DFT results

Crystal & Space group & Theory & Result & lab value \\
\hline
Mg3Cu2Al7 & R-3m & r2SCAN & formation energy -0.1 eV/atom & - \\
Cs4MoF7 & C2/m & r2SCAN+U & net magnetic moment 0.0 μB/atom & - \\
Cs$_{3}$HBr$_{2}$ & P$\bar{3}$m1 & HSE06 & calculated least direct gap 4.30 eV; calculated band gap with spin-orbit coupling 4.08 eV & - \\
cesium thioantimonate(V) (Cs$_{3}$SbS$_{4}$) & Pnma & r2SCAN+rVV10 & volume 36 Å³/atom & volume 36.21 Å³/atom (298 K, diffraction) \\
CaTaGe$_{3}$ & P6$_{3}$/mmc & r2SCAN & unscreened plasma energy of free electrons 3.35 eV; least unscreened plasma energy over polarisations 2.98 eV; lowest plasmon 16.08 eV; sunlight absorbed by an opaque piece 48 %; daylight through a 10 nm film 24 %; width of hyperbolic range 0.00 eV & - \\
BaY$_{2}$MgO$_{5}$ & Immm & r2SCAN & nearest neighbours (Mg–O) 1.88 Å; nearest neighbours (Y–O) 2.24 Å; nearest neighbours (Ba–O) 2.89 Å & - \\
Ti$_{2}$CN & P4/mmm & r2SCAN & states at the Fermi level per eV per atom of its element (Ti 3d) 0.50; states at the Fermi level per eV per atom of its element (C 2p) 0.13; states at the Fermi level per eV per atom of its element (N 2p) 0.091 & - \\
FrAg$_{5}$Cl$_{6}$ & C2/m & r2SCAN+rVV10 & volume 25 Å³/atom & - \\